* La2Ni2Sn [Immm]: HISS+SOC volume per atom 22.1 Å³ per atom
* MoNb2Ti [Cmm2]: rev-vdW-DF2 volume per atom 16.9 Å³ per atom
* CsLaO8Se2 [P-3m1]: MACE-MPA-0 (machine-learned potential) volume per atom 22.6 Å³ per atom
* MgS3Zn2 [P3m1], +0.5% (0001) biaxial strain: optPBE-vdW volume per atom 21.4 Å³ per atom
* CoPt3Si8 [Cmmm]: GGA-PBEsol volume per atom 15.0 Å³ per atom
* K3Na2P2Rb [P3m1]: GGA-PBEsol volume per atom 30.6 Å³ per atom
* As2Ga3N [P3m1], under 3 GPa: DFT-LDA volume per atom 17.7 Å³ per atom
* B-ditantalum pentoxide [C2/c]: r2SCAN+D3(BJ)-ATM volume per atom 11.9 Å³ per atom; vs expt.: Ta2O5 (Pmmm): volume 12.73 Å³/atom (diffraction)
* Al3BiInP3 [P3m1], under 4.5 GPa: HSEsol volume per atom 22.6 Å³ per atom
* C5Si3Ti2 [P3m1]: r2SCAN-L volume per atom 11.4 Å³ per atom
* BaSr2CaSe4 [P2/m]: PET-OMat-S (machine-learned potential) volume per atom 31.7 Å³ per atom
* Hg4STe2Se [Cm]: PET-OMat-S+D3(BJ) (machine-learned potential) volume per atom 31.3 Å³ per atom
* Cu3Mg3S4Te2 [P3m1], under 2 GPa: r²SCAN volume per atom 21.8 Å³ per atom
* TaNbCrRu [P4mm]: r²SCAN volume per atom 15.2 Å³ per atom
* VCo3 [Pm-3m]: GGA-PBEsol volume per atom 10.4 Å³ per atom; vs expt.: VCo3 (P6/mmm): volume 11.21 Å³/atom (diffraction)
* Co4AsP3SeS3 [R3]: PBE0-1/3 volume per atom 13.7 Å³ per atom